[r2SCAN+D3(BJ)] ZrTiSn2S8 (P2/m), Cl substituting for S (next to 2 Sn and 1 Ti), 1 in 16: length of lattice vector a = 6.349 Å, lattice parameter b = 3.610 Å, cell length c = 11.72 Å, mean dopant-site bond length (CN = 3) = 2.677 Å, relative variation of the volume per atom = 0.962 %
[rVV10] IrCrTi2 (Fm-3m), vanadium substitutional on Cr, doped with 25% vanadium: average DOS within approximately ±0.4 eV of the Fermi level = 0.969 states/eV per atom, DOS spin polarization near EF = -33.70 %, total spin moment ms of the cell = 3.27 μB, largest local spin magnetic moment μ_spin = 1.282 μB
[DFT (PBEsol)] Al3GaSc2N6 (P3m1), neutral N-site vacancy (VN) (site 3 of 6), 48-site supercell: computed widest DOS gap near the Fermi level EF = 0.656 eV, computed E_gap (HOMO-LUMO) = 0.000 eV
[HSE06 hybrid DFT] ZnCd3STe3 (R3m), neutral Cd on the Zn site (CdZn), 32-site supercell: computed widest DOS gap near the Fermi level EF = 1.147 eV, computed E_gap (HOMO-LUMO) = 1.147 eV
[PBEsol+DMFT] Pt4MoNb (Pmmm): largest long-lived d-shell local moment in the paramagnetic state = 0.134 μB, largest instantaneous d-electron local moment = 1.791 μB, quasiparticle mass renormalization = 1.077
[HSE12s] ordered Si0.5Sn0.5(001) slab (Fmmm), d_slab = 11.0 Å, hydrogen termination (remark: doubtful: this k-mesh is coarse for a metal): valence band maximum below the vacuum level = 4.39 eV
[r2SCAN meta-GGA] Ru2SrO6 (P-31m), In substitutional on Ru (InRu), doped with 16.7% indium (remark: doubtful: the moment doesn't fit the electron count, so bands are partly filled on this k-mesh): computed widest DOS gap near the Fermi level EF = 0.434 eV, computed E_gap (HOMO-LUMO) = 0.000 eV [experiment: undoped Ru2SrO6 (P-31m): band gap = 0.4 eV (single crystal, 10 K, Ru L3 RIXS)]
[DFT (PBEsol)] Al2GaNiPd2Hf3 (Amm2): computed E_gap = 0.00 eV
[PBEsol+D3(BJ)] calcium dioxide(100) slab (Pna21), 3.5 Å slab (remark: doubtful: it includes the strain energy of another functional's geometry): surface formation energy = 1.26 J/m²
[HSE06 hybrid DFT] TiInAgS3 (Cmcm) (remark: doubtful: it includes the strain energy of another functional's geometry): formation energy from the elements = -0.87 eV atom⁻¹
[vdW-DF-C09] Cs2Cd2AsBi (P4mm), Al substitutional on Cd (AlCd), sublattice concentration 1/8 (remark: doubtful: it includes the strain energy of another functional's geometry): energy of substitution = 0.18 eV
[HSE06 hybrid DFT] ordered Ga0.5Al0.5P(100) slab (C2/m), 6.4 Å slab: valence band maximum below the vacuum level = 6.09 eV